According to HSE06, Sc3As2Se (space group P63/mmc) has a calculated Eg of 0.00 eV.
In the lab, GeO2 (rutile, P42/mnm) shows a band gap of 4.68 eV (10 K, optical absorption). According to DD-RSH-CAM, GeO2 (space group P21) has a calculated Eg of 8.14 eV.
At the PBEsol level, AgCo7 (space group P-6m2) (ε_[11-20] = -1.2%, uniaxial) shows a calculated Eg of 0.00 eV.
According to HSE06+D3, C4H5N3O2 (space group P1) has a calculated Eg of 3.39 eV.
According to r2SCAN0, RuCsO3 (space group P2_1/c) (remark: not the ground state; doubtful) has a calculated Eg of 3.26 eV.
According to LDA, Zn8SeTe7 (space group Pmm2) has a calculated Eg of 0.84 eV.
At the r2SCAN+D3(BJ) level, W2S2SeTe (space group P3m1) (-3% equibiaxial strain in (0001), other strain components zero) shows a calculated Eg of 0.89 eV.
According to HSE06, SrIn2S4 (space group I422) has a calculated Eg of 3.33 eV.
According to HSE06, PbHg3SSe3 (space group P3m1) (-1.5% biaxial strain in the (0001) plane) has a calculated Eg of 0.71 eV.
At the mBEEF level, Ga3BN3P (space group Cm) (on the lattice of Al3BN3P) (remark: doubtful: the gap is so narrow that the bands may be crossed or inverted) shows a calculated Eg of 0.14 eV.
At the HISS level, Co3CuNi4 (space group Cm) shows a calculated Eg of 0.00 eV.
According to LDA, Sn2PbS3 (space group P-3m1) (cell parameters taken from PbSn2Se3) has a calculated Eg of 0.00 eV.
According to SCAN+rVV10, Hg2SeS (space group P-4m2) has a calculated Eg of 0.00 eV.
At the PBEsol+DMFT level, CoMnSi (space group I4mm) (cell parameters taken from MnCoGe) shows a calculated Eg of 0.00 eV.
When La2O3 (P-3m1) is measured, the band gap is 6.0 eV (approximate). According to r2SCAN+SOC, hexagonal La2O3 (space group P-3m1) has a calculated Eg of 4.21 eV.
At the PBEsol level, GaIn3Te3Se (space group Cm) (ε_[010] = -0.75%, uniaxial) shows a calculated Eg of 0.00 eV.